Calculated properties

CdSiBi2 in #156; r²SCAN+rVV10; DOS within ~0.2 eV of EF 0.423 states/eV per atom; average electron speed at the Fermi level 4.295 10⁵ m/s
infinite-layer CuCaO2, on the lattice of CaFeO2; PBE+U; DOS within ~0.2 eV of EF 0.162 states/eV per atom; average electron speed at the Fermi level 7.171 10⁵ m/s
nickel in #229; PBE; DOS within ~0.2 eV of EF 1.648 states/eV per atom; average electron speed at the Fermi level 2.681 10⁵ m/s; spin polarization ratio near the Fermi energy -66.68 %; maximum atom-resolved spin moment 0.559 μB; total energy with respect to the face-centered cubic phase 94.91 meV/atom; vs experimental value: Ni (Fm-3m): ordered moment 0.62 μB (for Ni, neutron scattering)
TaVC2 in #166; MS2; DOS within ~0.2 eV of EF 0.404 states/eV per atom; average electron speed at the Fermi level 5.037 10⁵ m/s
B1 tantalum monocarbide; r²SCAN; DOS within ~0.2 eV of EF 0.309 states/eV per atom; average electron speed at the Fermi level 9.877 10⁵ m/s
ordered Ga0.75Al0.25 in #123; r²SCAN; DOS within ~0.2 eV of EF 0.359 states/eV per atom
Al3Cu3Co in #44, +2.25% biaxial strain in the (100) plane, other dimensions held; PBE; DOS within ~0.2 eV of EF 0.399 states/eV per atom
TiCr3Al2C2 in P3m1; PBEsol; DOS within ~0.2 eV of EF 0.602 states/eV per atom
PdNiGe2 in Pmn21; PBE; DOS within ~0.2 eV of EF 0.307 states/eV per atom
Co2GdSi2 in #139, +1.2% uniaxial strain along [001]; PBE; DOS within ~0.2 eV of EF 0.582 states/eV per atom; spin polarization ratio near the Fermi energy 7.03 %; maximum atom-resolved spin moment 6.797 μB; strain energy Es 0.952 meV/atom; tension-positive uniaxial stress 1.915 GPa
ordered Hf0.5Ti0.5SeTe, 2D slab, -1% biaxial strain in its plane; r²SCAN; DOS within ~0.2 eV of EF 0.260 states/eV per atom
TaNb2Ru3 in P4/mmm, -2.4% biaxial strain in the (100) plane; r²SCAN; DOS within ~0.2 eV of EF 0.996 states/eV per atom
PtNi3GeSi3 in Pm, -0.8% biaxial strain in the (001) plane; rVV10; DOS within ~0.2 eV of EF 0.367 states/eV per atom; strain energy Es 1.320 meV/atom; average in-plane stress (tensile positive) -1.856 GPa
W2VGeSi5 in #107; r²SCAN; DOS within ~0.2 eV of EF 0.251 states/eV per atom
L12 GaPt3, +1.5% uniaxial strain along [111]; r²SCAN+rVV10; DOS within ~0.2 eV of EF 0.617 states/eV per atom; average electron speed at the Fermi level 3.652 10⁵ m/s
AgScSe2 in P4/mmm; PW91; DOS within ~0.2 eV of EF 0.344 states/eV per atom; average electron speed at the Fermi level 4.989 10⁵ m/s
Pt2Fe5Ru in #65; PBEsol; DOS within ~0.2 eV of EF 1.394 states/eV per atom; spin polarization ratio near the Fermi energy -1.21 %; maximum atom-resolved spin moment 2.651 μB
Fe in Im-3m; LDA; DOS within ~0.2 eV of EF 1.051 states/eV per atom; average electron speed at the Fermi level 4.199 10⁵ m/s; spin polarization ratio near the Fermi energy 29.51 %; maximum atom-resolved spin moment 1.903 μB; vs experimental value: ordered moment 2.175 μB (α, for Fe, 300 K, spin moment)
C15 HfV2 in Fd-3m; r²SCAN; DOS within ~0.2 eV of EF 2.365 states/eV per atom
Si4C3Ge in #8, +2.4% shear strain between [100] and [010]; PBEsol; DOS within ~0.2 eV of EF 0.146 states/eV per atom
indium monosulfide in #225; LDA; DOS within ~0.2 eV of EF 0.490 states/eV per atom; average electron speed at the Fermi level 7.915 10⁵ m/s
AgCo in #187, -3.6% uniaxial strain along [11-20], other dimensions held; PBEsol; DOS within ~0.2 eV of EF 1.124 states/eV per atom; average electron speed at the Fermi level 2.959 10⁵ m/s; spin polarization ratio near the Fermi energy -73.75 %; maximum atom-resolved spin moment 1.731 μB
PdPb4 in Ccce, -1% uniaxial strain along [010]; PBE (remark: doubtful); DOS within ~0.2 eV of EF 0.470 states/eV per atom
A15 AuV3; PBEsol; DOS within ~0.2 eV of EF 1.762 states/eV per atom